{"formula": "TiSnSe4", "sg": "P2/m", "case": "sheet, 4 layers", "xc": "r2SCAN+SOC", "remark": "doubtful: it includes the strain energy of another functional's geometry", "cleavage energy [J m-2]": 0.03}
{"formula": "Mo", "sg": "Im-3m", "xc": "DFT-PBE", "density of states within about 0.4 eV of the Fermi energy [states/eV per atom]": 0.662}
{"formula": "wurtzite GaSb(10-10)", "case": "11.2 Å thick film", "xc": "PBEsol+D3(BJ)", "calculated minimum vertical band gap [eV]": 0.683, "experimental value": "GaSb (P63mc): band gap = 0.84 eV (nanostructure, monochromated valence EELS onset)"}
{"formula": "Hf2CSn MAX phase", "sg": "P63/mmc", "case": "O substituting for C, 1 in 8", "xc": "DFT-r2SCAN", "remark": "doubtful", "substitution energy E_sub [eV]": -2.16}
{"formula": "HfZrSnS6", "sg": "P3m1, #156", "case": "neutral interstitial Hf, 36 atoms per supercell, pure elements as reference", "xc": "vdW-DF-cx", "remark": "doubtful: it includes the strain energy of another functional's geometry", "E_f [eV]": -2.36}
{"formula": "VOCl", "case": "S atom occupying a Cl lattice site in a sheet, doped with 25% sulfur", "xc": "DFT-PBE", "density of states within about 0.4 eV of the Fermi energy [states/eV per atom]": 0.643, "spin polarization near E_F [%]": 95.14, "net spin magnetic moment per cell [μB]": 7, "maximum site-projected spin moment [μB]": 1.714}
{"formula": "CuCrS2", "sg": "R3m, #160", "case": "neutral Cu antisite on the Cr site, 28 atoms per supercell, pure elements as reference", "xc": "PET-OMat-S (machine-learned potential)", "E_f [eV]": 1.53}
{"formula": "TiTaSi4", "sg": "C2, #5", "case": "Ga atom occupying a Si lattice site (site 4 of 4), 1/20 substitution", "xc": "PET-OMAD-S (machine-learned potential)", "substitution energy E_sub [eV]": 0.14}
{"formula": "NbMoCN", "sg": "P3m1", "xc": "DFT-PBE", "density of states within about 0.2 eV of the Fermi energy [states/eV per atom]": 0.316, "average band velocity magnitude at E_F [10⁵ m/s]": 3.401, "modulus of rigidity (Hill average) [GPa]": 196.7, "modulus of elasticity (Hill average) [GPa]": 488.2, "elastic modulus C11 [GPa]": 495.3, "elastic modulus C12 [GPa]": 215.2}
{"formula": "IrCoSi2", "sg": "P21, #4", "xc": "DFT-PBE", "calculated energy of the lowest unoccupied state relative to the highest occupied state [eV]": 0.000}
{"formula": "NbWS4", "sg": "Cm, #8", "case": "atomically thin sheet, layer count 2", "xc": "DFT (LDA)", "work function [eV]": 6.18}
{"formula": "wurtzite InN(10-10)", "case": "12.4 Å thick film", "xc": "DFT-HSE06", "calculated minimum vertical band gap [eV]": 0.849, "experimental value": "bulk InN (P63mc): band gap = 0.7 eV (300 K, direct)"}
{"formula": "FePd", "sg": "R-3m, #166", "xc": "DFT-PBE", "density of states within about 0.2 eV of the Fermi energy [states/eV per atom]": 0.921, "average band velocity magnitude at E_F [10⁵ m/s]": 3.691, "spin polarization near E_F [%]": -69.83, "maximum site-projected spin moment [μB]": 2.932, "experimental value": "FePd (P4/mmm): ordered moment = 2.9 μB (for Fe, neutron diffraction)"}
{"formula": "TiVP2Te6", "sg": "C2", "case": "sheet, 1 layer", "xc": "DFT (LDA)", "remark": "doubtful: it includes the strain energy of another functional's geometry", "ΔE_f [eV/atom]": -0.05}
{"formula": "CoNiSi2", "case": "(010) surface slab, ~12 Å thick, indexed on the ordered crystal's axes, outermost Co replaced by Ru", "xc": "DFT-PBE", "work function [eV]": 4.25}
{"formula": "SnSi2C3(100)", "sg": "Imm2, #44", "case": "6.5 Å thick film", "xc": "DFT-PBE", "conduction band minimum below the vacuum level [eV]": 4.69}
{"formula": "MgGe3O4", "sg": "Amm2, #38", "xc": "DFT (LDA)", "hole effective mass (harmonic mean over directions) [m_0]": 1.240}
{"formula": "bcc In(110)", "case": "5.4 Å thick film", "xc": "DFT-PBE", "work function [eV]": 4.03, "experimental value": "In (tetragonal, I4/mmm): work function = 4.12 eV"}
{"formula": "ordered Sc0.4In0.4Al0.2N", "sg": "C2/m, #12", "xc": "DFT-PBEsol", "hole effective mass (harmonic mean over directions) [m_0]": 0.713}
{"formula": "cubic BaTiO3", "sg": "Pm-3m, #221", "xc": "DFT-PBEsol", "volume [Å³/atom]": 12.8, "experimental value": "volume = 12.87 Å³/atom (diffraction)"}
{"formula": "TeO2", "sg": "P212121, #19", "xc": "HSE06@PBE", "calculated bandgap energy [eV]": 4.09, "experimental value": "TeO2 (P41212): optical gap = 3.5 eV"}
{"formula": "ordered Hf0.5Zr0.5NbO4", "sg": "Pm, #6", "xc": "DFT-PBEsol", "a [Å]": 5.348, "lattice parameter b [Å]": 3.279, "cell length c [Å]": 7.809, "theoretical density [g cm⁻³]": 7.396, "mean nearest-neighbor separation [Å]": 2.065, "conventional unit-cell parameter β [deg]": 106.9}
{"formula": "altaite (PbTe)", "case": "(001) slab, 16.4 Å thick film", "xc": "DFT-HSE06", "calculated minimum vertical band gap [eV]": 1.307, "experimental value": "bulk PbTe (rocksalt, Fm-3m): smallest direct gap = 0.32 eV (300 K)"}
{"formula": "Hf5C2N3", "sg": "C2/m", "case": "O substituting for N (site 2 of 2), 1 in 9", "xc": "DFT-PBE", "substitution energy E_sub [eV]": -1.57}
{"formula": "Cu2ScAlO4", "sg": "P2/m, #10", "case": "neutral Cu antisite on the Al site, 32-atom supercell", "xc": "DFT-PBEsol", "average outward breathing displacement of the defect's nearest neighbours [Å]": 0.135, "maximum displacement of a host atom from its unrelaxed position [Å]": 0.169}
{"formula": "ZnCd3Se4O12", "sg": "P-1", "xc": "SevenNet-0 (machine-learned potential)", "compression modulus [GPa]": 69}
{"formula": "Li2Pt", "sg": "P6/mmm", "xc": "DFT-PBE", "calculated bandgap energy [eV]": 0.00}
{"formula": "RbFe2As2(101)", "sg": "I4/mmm, #139", "case": "7.2 Å thick film", "xc": "DFT-PBEsol", "magnetization M [Bohr magnetons per atom]": 0.63}
{"formula": "C", "case": "N substituting for C in a sheet, 1 in 32", "xc": "PBE+D3(BJ)", "remark": "doubtful: the moment doesn't fit the electron count, so bands are partly filled on this k-mesh", "net spin magnetic moment per cell [μB]": 0.536, "maximum site-projected spin moment [μB]": 0.036}
{"formula": "HfNb3C2N2", "sg": "P-6m2", "xc": "DFT-PBE", "a [Å]": 3.090, "cell length c [Å]": 10.88}
{"formula": "TiNb2MoN4", "sg": "P2/m", "case": "neutral H interstitial, 32-atom cell", "xc": "DFT-PBEsol", "density of states within about 0.4 eV of the Fermi energy [states/eV per atom]": 0.330}
{"formula": "ordered TiCl1.5Br1.5", "sg": "Cm, #8", "case": "atomically thin sheet, 1-layer-thick film", "xc": "PBE+D3(BJ)", "mean nearest-neighbor separation [Å]": 2.448, "vertical height h between the lowest and highest atoms [Å]": 3.083, "a [Å]": 6.081, "lattice parameter b [Å]": 10.69}